crystal; symmetry; measured; method; remark; result
TiPd₃ intermetallic; #139; TiPd3 (Pm-3m): volume 13.94 Å³/atom (diffraction); DFT-r2SCAN; -; atomic volume 14.8 Å3/atom
CuGaI4; I-4; -; DFT-HSE06; -; theoretical minimum direct energy gap 3.189 eV
TiRhCo₄ intermetallic; #216; -; rev-vdW-DF2; doubtful: it includes the strain energy of another functional's geometry; enthalpy of formation -0.21 eV/atom
Cs2Al2P2S; C2/m; -; HSE12s+SOC; -; bulk modulus K 30 GPa